Calculated properties

Compound & Symmetry & Case & Functional & Remark & Result & lab value \\
\hline
MoW2Si6 & C222, orthorhombic & vanadium-on-Mo substitution, 1-in-4 replacement & PBEsol & - & calculated E_gap (HOMO-LUMO) 0.000 eV & - \\
(110) CuHf surface & Pm-3m, cubic & film 6.8 angstroms in thickness & PET-MAD-S 1.6 (machine-learned potential) & - & surface energy 1.9 J m⁻² & - \\
FeNi & - & (110) surface slab, slab thickness ca. 9 Å, Miller indices {100} in the underlying cubic lattice, Al substitution at the outermost Fe positions & PBE & doubtful & spin polarization near the Fermi level -37.33 % & - \\
Sc2H3P3O9 & P6_3/m, hexagonal & - & r2SCAN0 & - & calculated max. energy gap near E_F 7.869 eV; calculated E_gap (HOMO-LUMO) 7.869 eV & - \\
TiRuSi & Pnma & - & PET-OMat-S (machine-learned potential) & - & average volume per atom 15 Å^3/atom & TiRuSi (Ima2): volume 14.16 Å³/atom (diffraction) \\
BiSbBr6 & - & 2D sheet & PBE & - & average distance from each atom to its closest neighbor 2.855 angstrom; separation of the outermost nuclei along the surface normal 3.334 angstrom; a-axis length 7.295 angstrom; mean separation ⟨d⟩ between bromine and its 2 closest neighbors 2.876 angstrom & - \\
SnS & Pnma & (110) surface, 9.4 Å film & WC & doubtful & surface energy 0.5 J m⁻² & - \\
NbHfS4 & - & Nb_Hf⁰ defect in a sheet, in-plane strain ε_xx = ε_yy = +1%, 36 atoms per cell & PBEsol & - & separation of the outermost nuclei along the surface normal 3.163 angstrom; average outward breathing displacement of the defect's nearest neighbours -0.019 angstrom; largest atomic shift in the host crystal 0.222 angstrom & - \\
PdSnCd2Li4 & P4/mmm, tetragonal & - & MACE-MPA-0 (machine-learned potential) & - & average volume per atom 17 Å^3/atom & - \\
Co2Ag2SiGe3 & Pm & - & PBEsol & - & formation energy per atom -0.1 eV/atom & - \\
Sn2S3Se & Imm2 & - & PBEsol & - & calculated max. energy gap near E_F 0.585 eV; calculated E_gap (HOMO-LUMO) 0.585 eV & - \\
ZnSc2S4 & Fd-3m & - & PBEsol & - & directionally averaged hole effective mass (harmonic mean) 0.392 m_e & - \\
(11-20) ZnCdSSe surface & P3m1, trigonal & film 8.2 angstroms in thickness & LDA & - & E_vac − E_VBM 6.0 eV & - \\
(110) CsCl-type SiRu surface & Pm-3m, cubic & film 4.1 angstroms in thickness & PBEsol & - & calculated E_gap 0.0 eV & bulk SiRu (P213): band gap 0.26 eV (electrical transport) \\
HfBaTe3 & Pnma, orthorhombic & - & PBEsol & - & a-axis length 8.015 angstrom; lattice constant b 11.04 angstrom; unit-cell parameter c 7.465 angstrom; mass density 7.026 g/cm^3; average distance from each atom to its closest neighbor 2.956 angstrom; minimum nearest-neighbour distance 2.840 angstrom & - \\
(100) ScLa3 surface & Imm2, orthorhombic & film 3.6 angstroms in thickness & AM05 & doubtful: it includes the strain energy of another functional's geometry & surface energy 1.1 J m⁻² & - \\